How well do first-principles methods describe open-framework Si (Si24) (Cmcm)?

Bulk modulus: calculated: RPBE 74.04 GPa; r2SCAN meta-GGA 84.3 GPa; r2SCAN+rVV10 85.87 GPa; DFT (PBE) 77.27 GPa; Stillinger-Weber (force field) 87.51 GPa; PET-OMat-S (machine-learned potential) 74.85 GPa; DFT (PBEsol) 81.56 GPa; GFN1-xTB (tight binding) 71.7 GPa; SCC-DFTB (tight binding) 85.1 GPa; Tersoff (force field) 83.32 GPa; PET-MAD-S 1.6 (machine-learned potential) 78.18 GPa; PET-OMAD-S (machine-learned potential) 77.93 GPa; DFT-LDA 83.69 GPa; spline MEAM (force field) 109.2 GPa | expt.: 91 GPa (powder, synchrotron X-ray diffraction in a diamond anvil cell)